- Se2Br3Cl3 in P-1: r2SCAN+D4 average volume per atom 29.6 Å3/atom
- Be2NiCo in Fm-3m: PBEsol average volume per atom 8.5 Å3/atom
- Ir2TaGa in I4/mmm: PBEsol average volume per atom 14.8 Å3/atom
- BaPbSnBi in Pmmm: r2SCAN+rVV10 average volume per atom 32.1 Å3/atom
- NaSbN2 in R-3m: r²SCAN average volume per atom 12.5 Å3/atom
- Cu3Ti2Hf2 in P6/mmm: r²SCAN average volume per atom 15.6 Å3/atom
- InNaI4 in I-4: r2SCAN+rVV10 average volume per atom 45.0 Å3/atom; vs experiment: InNaI4 (P21/c): volume = 42.34 Å³/atom (diffraction)
- CaPdAs in Pnma: r²SCAN average volume per atom 19.7 Å3/atom
- RbBr3 in Cmcm: r2SCAN+rVV10 average volume per atom 35.8 Å3/atom
- Ge2Sb2Te2Se3 in P-3m1: vdW-DF-cx average volume per atom 26.4 Å3/atom
- TaDyPb2O6 in C2/c: r²SCAN average volume per atom 14.5 Å3/atom
- Zn3AgSr2 in Imm2: r²SCAN average volume per atom 25.6 Å3/atom
- Hg2GeS4 in I-42m: r²SCAN average volume per atom 25.4 Å3/atom
- Cu2PdWTe4 in P-42m, no spin: r²SCAN average volume per atom 27.1 Å3/atom
- Ga9Ni7 in P-3m1: r²SCAN average volume per atom 13.0 Å3/atom
- Na3RbHF3 in Pm-3m: r2SCAN+rVV10 average volume per atom 16.2 Å3/atom